DFT results

- Ba3Al3N5 [P-1]: HSE theoretical least direct gap 2.94 eV
- SiTeS [C2/m]: diffusion Monte Carlo on cohesion (with LDA's fixed nodes) cohesive energy by diffusion Monte Carlo 3.76 eV per atom
- LiCaBi [Pnma]: HSE theoretical least direct gap 1.08 eV, density 5.45 g/cm³, energy above competing phases -82 meV/atom
- CsCrN2 [Fd-3m]: r²SCAN largest atomic moment 0.99 μB, magnetisation 0.17 T, size of the spin polarisation at Fermi level 81 %, lead of parallel spins over the best other order 29 meV per magnetic atom
- Li2CdO2 [P-3m1]: HSE theoretical least direct gap 3.89 eV
- Bi5V2O12 [C2]: r2SCAN+U largest atomic moment 0.78 μB, magnetisation 0.00 T, lead of parallel spins over the best other order -2 meV per magnetic atom
- zinc blende cadmium telluride: r2SCAN+rVV10 volume 34.6 Å³ per atom; vs measured: volume 34.01 Å³/atom (diffraction)
- Ti2GaN [P6_3/mmc], (20-21)-oriented surface: r²SCAN surface energy 1.90 J/m²
- SiSe [Cmc21]: HSE theoretical band gap 0.91 eV
- Mn2NiPtSb2 [R3m]: r²SCAN bulk modulus 114 GPa
- InSiSe3 [P-31m]: HSE theoretical least direct gap 2.20 eV, density 4.53 g/cm³, energy above competing phases -8 meV/atom
- KYO2 [R-3m]: AFQMC on cohesion (with the RPA's size correction) cohesive energy by AFQMC 5.728 eV per atom, share of the cohesive energy that comes from correlation 32 %
- TiVS3 [P21/m]: r²SCAN magnetic moment 0.00 μB per atom
- C2Te2F6 [P2_1/c]: r2SCAN+D4 theoretical band gap 2.78 eV
- Sb2TeI [R-3m], (0001)-oriented surface: r2SCAN+rVV10 surface energy 0.13 J/m²
- MgMnTi2O6 [R3]: DFT (HSE06) band gap of the HSE06 run from which G0W0 starts 3.50 eV
- magnesium orthogermanate [P-3m1]: r²SCAN bulk modulus 120 GPa; vs measured: Mg2GeO4 (Pnma): bulk modulus 124.6 GPa (powder, synchrotron XRD in a diamond-anvil cell)
- TbPtGe2 [Immm]: r²SCAN density of Pt d states at the Fermi level 0.149 per eV per Pt atom
- osmium disilicide [Cmce]: r²SCAN density 9.66 g/cm³, energy above competing phases -105 meV/atom, cohesive energy 6.30 eV/atom; vs measured: density 9.66 g/cm³ (orthorhombic, X-ray density, X-ray diffraction)
- ZrMnSi2 [Immm]: r²SCAN volume 14.8 Å³ per atom; vs measured: volume 14.72 Å³/atom (diffraction)
- rock-salt PbTe [Fm-3m]: HSE theoretical band gap 1.15 eV; vs measured: band gap 0.31 eV (cubic, 298 K)
- BaMg2O3 [Immm]: HSE theoretical least direct gap 4.93 eV, theoretical band gap with spin-orbit coupling 4.71 eV
- protactinium pentachloride [C2/c]: optB86b-vdW formation energy -2.04 eV per atom; vs measured: formation enthalpy -1145 kJ/mol (single crystal, 298 K)
- Ti9O2N4 [P-3c1]: PBEsol+DMFT at 600 K, paramagnetic mass enhancement by DMFT 1.18, electronic heat capacity coefficient γ by DMFT, per formula unit 21.0 mJ/(mol K²), instantaneous local moment by DMFT 1.535 μB, lasting local moment by DMFT 0.09 μB, paramagnet's gap by DMFT 0.0 eV
- Pb4Ti2Sb2O13 [P1]: r2SCAN+rVV10 shear modulus 78 GPa, Young's modulus 196 GPa
- LaMnSi [P4/nmm]: r²SCAN largest atomic moment 3.64 μB, lead of parallel spins over the best other order -146 meV per magnetic atom; vs measured: ordered moment 3.27 μB (for Mn, at 1.4 K, by neutron diffraction, on a polycrystal)
- Ca2CdP2 [Cmc2_1]: r²SCAN density 3.56 g/cm³, energy above competing phases -49 meV/atom, cohesive energy 3.49 eV/atom
- AuGaSe2 [I-42d]: r2SCAN+rVV10 magnetic moment 0.00 μB per atom
- Li3SrPd [P2_1/m], (101)-oriented surface: r²SCAN surface energy 0.49 J/m²
- Fe5AlSi4 [P4/mmm]: r2SCAN+DMFT at 600 K with a fixed double counting, paramagnetic paramagnet's gap by DMFT 0.0 eV, mass enhancement by DMFT 1.20, electronic heat capacity coefficient γ by DMFT, per formula unit 4.3 mJ/(mol K²), largest instantaneous local moment along one axis by DMFT 1.52 μB, paramagnet's largest lasting local moment along one axis by DMFT 0.01 μB
- Fe7Ge4 [Cmcm]: r²SCAN (remark: the magnetic order is undecided) largest atomic moment 2.80 μB, magnetisation 1.03 T, size of the spin polarisation at Fermi level 60 %, lead of parallel spins over the best other order -1 meV per magnetic atom
- CoGa3 [P4_2/mnm]: r²SCAN magnetic moment 0.00 μB per atom